Calculated properties

When ZrSnSe₄ (P-3m1, No. 164) (biaxially strained by -2.4% in the (0001) plane) is calculated with PBE+D3(BJ), the V/N is 24.1 Å^3/atom.
We ran PET-OMAD-S (machine-learned potential) on gamma-TiH (P4₂/mmc, No. 131) (biaxially strained by -1.5% in the (001) plane) and found that its V/N is 9.7 Å^3/atom.
When PNbS₄ (I-4, No. 82) (biaxially strained by -1% in the (001) plane) is calculated with GGA-PBEsol, the V/N is 24.4 Å^3/atom.
We ran GGA-PBEsol on Os (P63/mmc) (+1.5% biaxial strain in the (0001) plane) and found that its V/N is 14.2 Å^3/atom. Experiment gives unstrained Os (P63/mmc) a volume of 13.98 Å³/atom (diffraction).
When WTiAl₁₀ (P312, No. 149) (uniaxial strain ∥ [0001]: -1%) is calculated with PET-OMAD-S (machine-learned potential), the V/N is 15.3 Å^3/atom.
When NbMo (Pm-3m) is calculated with r²SCAN, the V/N is 16.7 Å^3/atom.
We ran GGA-PBEsol on B2 TiAl and found that its V/N is 15.7 Å^3/atom.
When BeSO₄ (F-43m, No. 216) is calculated with DFT-LDA, the V/N is 14.7 Å^3/atom. As measured, BeSO4 (I-4) has a volume of 11.59 Å³/atom (diffraction).
We ran GGA-PBEsol on TiTaNbN₃ (P3m1, No. 156) and found that its V/N is 10.1 Å^3/atom.
We ran SevenNet-0 (machine-learned potential) on Fe (I4/mmm, No. 139) (remark: doubtful) and found that its V/N is 10.7 Å^3/atom. In the lab, Fe (Im-3m) shows a volume of 11.64 Å³/atom (10 K, diffraction).
When PbZrO3 (Amm2) is calculated with GGA-PBEsol, the V/N is 14.5 Å^3/atom. Experimentally, it has a volume of 14.36 Å³/atom (diffraction).
We ran GGA-PBE on ordered CdS₀.₅Se₀.₅ (P3m1, No. 156) and found that its V/N is 27.9 Å^3/atom.
We ran GGA-PBEsol on NiVTe4 (P21/m) (+2.4% uniaxial strain along [010]) and found that its V/N is 23.9 Å^3/atom.
We ran MACE-MPA-0 (machine-learned potential) on Ba₃ZrTi₂O₉ (P4mm, No. 99) and found that its V/N is 14.0 Å^3/atom.
We ran DFT-LDA on SnZnS₂ (P-6m2, No. 187) and found that its V/N is 25.7 Å^3/atom.
We ran PET-MAD-S 1.6 (machine-learned potential) on MgTiNi₂Bi₂ (R3m, No. 160) (biaxially strained by +2% in the (0001) plane) and found that its V/N is 19.5 Å^3/atom.
We ran GGA-PBEsol on In2BiBr (Imm2) (+1.5% biaxial strain in the (001) plane) and found that its V/N is 30.5 Å^3/atom.
We ran GGA-PBEsol on RuO₂ (I4₁/amd, No. 141) and found that its V/N is 11.8 Å^3/atom. In experiments on RuO2 (P42/mnm), the volume is 10.45 Å³/atom (diffraction).
We ran GGA-PBEsol on ScAlIn₂O₆ (R3, No. 146) (biaxially strained by -1.2% in the (10-10) plane) and found that its V/N is 11.1 Å^3/atom.
We ran GGA-PBEsol on Pb₂LaTaO₆ (C2/m, No. 12) and found that its V/N is 15.3 Å^3/atom.
We ran r²SCAN on ordered GeS₀.₅Se₀.₅ (R-3m, No. 166) (pressurized to 2 GPa) and found that its V/N is 20.3 Å^3/atom.
We ran PET-OMat-S (machine-learned potential) on AuFeV₂O₇ (C2, No. 5) and found that its V/N is 13.6 Å^3/atom.
When Cd₂PtZn (P4/mmm, No. 123) (biaxially strained by -2.4% in the (001) plane) is calculated with MACE-MPA-0 (machine-learned potential), the V/N is 17.9 Å^3/atom.
When Ti₂S₂TeSe (P3m1, No. 156) is calculated with PBE+D3(BJ), the V/N is 20.6 Å^3/atom.